{"formula": "SrPd3Bi2", "sg": "C2/m", "xc": "r²SCAN", "volume [Å³ per atom]": 22.8}
{"formula": "V6IrAl", "sg": "Pm-3", "xc": "r²SCAN", "volume [Å³ per atom]": 13.5}
{"formula": "Au8In2Al", "sg": "Immm", "xc": "r²SCAN", "volume [Å³ per atom]": 18.6}
{"formula": "HoNiSb2", "sg": "P4/nmm", "xc": "GGA-PBEsol", "volume [Å³ per atom]": 21.1}
{"formula": "Hf5ZrN5", "sg": "C2/m", "xc": "r²SCAN", "volume [Å³ per atom]": 12.7}
{"formula": "ZnBeO2", "sg": "Pna2_1", "xc": "r²SCAN+rVV10", "volume [Å³ per atom]": 8.9}
{"formula": "Y2V2O7", "sg": "I-4m2", "xc": "GGA-PBEsol", "volume [Å³ per atom]": 11.3}
{"formula": "HfFe6Ge6", "sg": "P6/mmm", "lab value": "volume = 13.47 Å³/atom (diffraction)", "xc": "r²SCAN", "volume [Å³ per atom]": 13.8}
{"formula": "CaMg7Zn4O12", "sg": "P3m1", "xc": "r²SCANh", "volume [Å³ per atom]": 9.7}
{"formula": "YMn6Sn6", "sg": "P6/mmm", "xc": "r²SCAN", "volume [Å³ per atom]": 19.8}
{"formula": "Ba8Ti3Nb4O24", "sg": "P-3m1", "xc": "HSE", "volume [Å³ per atom]": 13.6}
{"formula": "Y2Co2In", "sg": "Cmmm", "xc": "r²SCAN", "volume [Å³ per atom]": 21.1}